First-principles data

## double perovskite Ca2CoTeO6
r²SCAN+U results
largest atomic moment: 2.62 μB
magnetisation: 0.00 T
lead of parallel spins over the best other order: -4 meV per magnetic atom
lab value: ordered moment 2.37 μB (for Co, at 2.2 K, by neutron diffraction, on a powder)